formula  space group  case  expt.  theory  result
Na3CuI4  R-3m  -  -  PBEsol+U  volume 29.7 Å³/atom
Li2MgSb2O7  I4/mmm  -  -  PBE  density 4.604 g/cm³; mean distance to the nearest neighbour 2.036 Å; lattice constant a 3.925 Å; lattice constant c 18.43 Å; mean distance from the Sb site to its 6 nearest neighbours 1.982 Å
GeSi7C8  P3m1  -  -  PBEsol  hole mass (harmonic mean over directions) 0.630 m_e; shear modulus (Hill average) 180.7 GPa; Young's modulus (Hill average) 424.5 GPa; elastic constant C11 484.1 GPa; elastic constant C12 112.0 GPa
W2MoSi6  C222  -  -  PBEsol  longest distance from W to its first shell of neighbours 2.664 Å
cubic BaTiO3  Pm-3m  +1% uniaxial strain along [110]  -  rigid-ion Morse (force field)  energy relative to the unstrained cell 0.903 meV/atom; uniaxial stress, positive in tension 2.241 GPa
B2 TiZn  Pm-3m  -  -  AM05  volume 14.9 Å³/atom
WP2  C2/m  -1.2% uniaxial strain along [001]  unstrained WP2 (C2/m): volume 14.60 Å³/atom (diffraction)  LDA  volume 14.2 Å³/atom
W3TaS6Se2  Imm2  -  -  r2SCAN+rVV10  calculated band gap 0.00 eV
Ag5InSnSb  Pmm2  biaxial ε∥ = -3%, (001) plane  -  SCAN  density of states within about 0.2 eV of the Fermi level 0.294 states/eV per atom
Ti4Se5Te3  Pm  -  -  PBE+D3(BJ)  energy of formation -0.83 eV/atom
Ti6C5  C2/m  -  -  r2SCAN  energy of formation -1.04 eV/atom
lithium strontium vanadate  Cmcm  -  -  PBE+U  net moment 0.00 μB/atom